compound; symmetry; case; experiment; method; result
Au3Cu; Pm-3m; -; a = 3.965 Å (diffraction); GGA-PBEsol; a-axis lattice constant 3.975 angstrom
Ta₂Mo₃; R3̄m, no. 166; -; -; r²SCAN; "a-axis lattice constant 4.512 angstrom; lattice constant c 14.02 angstrom; crystallographic density Dx 13.10 g/cm^3; mean nearest-neighbour (NN) spacing 2.738 angstrom; shortest interatomic distance 2.726 angstrom"
Ta₃W₂Mo; P3m1, no. 156; Nb_Mo, site fraction 1/6; -; r²SCAN; "a-axis lattice constant 4.590 angstrom; lattice constant c 5.530 angstrom; avg. dopant–NN distance (8 neighbors) 2.819 angstrom; per-atom volume change ΔV/V0 0.432 %"
Ti₂GaN MAX phase; -; Si_Ga, site fraction 1/8; -; GGA-PBEsol; "a-axis lattice constant 2.972 angstrom; lattice constant c 13.15 angstrom; avg. dopant–NN distance (12 neighbors) 2.845 angstrom; per-atom volume change ΔV/V0 -0.658 %"